DFT results

We ran DFT-r2SCAN on AlIn2N3 (Immm, orthorhombic) (using the Sc2AlN3 cell parameters) and found that its speed of sound (shear waves, polycrystal) is 4.516 km s⁻¹ and its θD from elastic constants is 684.4 K.
When filled skutterudite Fe4LaSb12 (biaxially strained by +2.25% in the (111) plane, cell otherwise fixed) is calculated with DFT-PBEsol, the average nearest-neighbor distance is 2.599 Å, the shortest Fe–neighbor distance in the first coordination shell is 2.544 Å and the longest Fe–neighbour distance in the first coordination sphere is 2.561 Å.
When F2INaO2 (Cmcm, orthorhombic) (under biaxial strain of +1.2% in the (010) plane) is calculated with DFT-PBEsol, the calculated minimum direct band gap is 4.366 eV.
When Fe2MnPt (I4/mmm, tetragonal) is calculated with DFT-PBEsol (remark: not the ground state), the density ρ is 11.76 g/cm³, the average nearest-neighbor distance is 2.534 Å, the cell length a is 3.584 Å, the c-axis length is 7.955 Å and the mean distance d_avg of the 12 nearest atoms from the Mn site is 2.629 Å.
We ran PBE+D3(BJ) on SeTeW (P-6m2, hexagonal) (under biaxial strain of +2% in the (0001) plane) and found that its cell length a is 3.453 Å, its c-axis length is 13.17 Å, its density ρ is 9.534 g/cm³, its average nearest-neighbor distance is 2.645 Å, its shortest W–neighbor distance in the first coordination shell is 2.573 Å and its longest W–neighbour distance in the first coordination sphere is 2.717 Å.
When TiSTe (P-6m2) is calculated with DFT-r2SCAN, the average DOS within approximately ±0.2 eV of the Fermi level is 0.617 states/eV per atom, the spin polarization near EF is 31.95 % and the largest on-site spin moment is 0.162 μB.
When MoN2Zr (R-3m, rhombohedral) (biaxially strained by +1.5% in the (10-10) plane, cell otherwise fixed) is calculated with PET-OMat-S (machine-learned potential), the strain energy is 8.711 meV per atom and the average in-plane stress (tensile positive) is 8.051 GPa.
We ran SCAN on NPTi2 (P4/mmm, tetragonal) (pressure: 6 GPa) and found that its average DOS within approximately ±0.2 eV of the Fermi level is 0.532 states/eV per atom and its ⟨vF⟩ is 5.618 10⁵ m/s.
In the lab, BaS (Fm-3m) shows a volume of 32.58 Å³/atom (diffraction). We ran DFT-r2SCAN on BaS (P6_3/mmc, hexagonal) (NiAs-type input structure) and found that its volume per atom is 33.3 Å^3/atom.
We ran mBJ on LaAsAl2O6 (R32) and found that its calculated band gap is 1.67 eV.
We ran DFT-r2SCAN on HgP4 (P4_12_12, tetragonal) and found that its formation enthalpy is 0.05 eV atom⁻¹.
When CsI3 (I4/mmm, tetragonal) is calculated with vdW-DF (remark: doubtful), the average DOS within approximately ±0.2 eV of the Fermi level is 1.556 states/eV per atom.
We ran DFT-PBEsol on As2Zn3 (Pn-3m, cubic) (using the Zn3P2 cell parameters) (remark: doubtful) and found that its average DOS within approximately ±0.2 eV of the Fermi level is 0.142 states/eV per atom.
We ran RPBE on Cd3HgSTe3 (Pm) (remark: doubtful: the gap is so narrow that the bands may be crossed or inverted) and found that its calculated band gap is 0.12 eV.
Experimentally, CoFe (Pm-3m) at ambient pressure has a volume of 11.66 Å³/atom (diffraction). We ran DFT-PBE on B2 CoFe (pressure: 10 GPa) and found that its volume per atom is 11.0 Å^3/atom.
We ran DFT-PBEsol on BaO6Ru3 (R3m, rhombohedral) and found that its calculated band gap is 0.00 eV.
We ran DFT-r2SCAN on GeO8SiTi2 (Immm, orthorhombic) (biaxially strained by +1.5% in the (001) plane, cell otherwise fixed) and found that its hole conductivity effective mass (directional harmonic mean) is 1.679 mₑ and its average in-plane stress (tensile positive) is 10.53 GPa.
We ran r²SCAN+rVV10 on CaCdSi2O6 (C2/c) and found that its formation enthalpy is -2.85 eV atom⁻¹.
When As2In4PSb (Pm, monoclinic) is calculated with PET-MAD-S 1.6 (machine-learned potential), the formation enthalpy is -0.32 eV atom⁻¹.
When CaO6Ru2Sr (P4/mmm, tetragonal) is calculated with SevenNet-l3i5 (machine-learned potential) (remark: without LO-TO splitting), the ω_max(Γ) is 656 cm⁻¹.
We ran DFT-PBEsol on TaNb3Co8 (R3m) (+1.6% uniaxial strain along [0001]) and found that its average DOS within approximately ±0.4 eV of the Fermi level is 1.550 states/eV per atom, its spin polarization near EF is -9.34 % and its largest on-site spin moment is 0.425 μB.
We ran DFT-r2SCAN on Ge2SiSn (I-42d, tetragonal) (+2% uniaxial strain parallel to [001]) (remark: without LO-TO splitting) and found that its ω_max(Γ) is 389 cm⁻¹.
We ran DFT-PBE on ReW2 (Fmmm, orthorhombic) (under biaxial strain of +2% in the (001) plane) and found that its average DOS within approximately ±0.2 eV of the Fermi level is 0.780 states/eV per atom and its ⟨vF⟩ is 6.509 10⁵ m/s.
We ran DFT-PBE on Mg2O6TiZr (Fm-3m, cubic) (remark: doubtful) and found that its hole conductivity effective mass (directional harmonic mean) is 1.584 mₑ.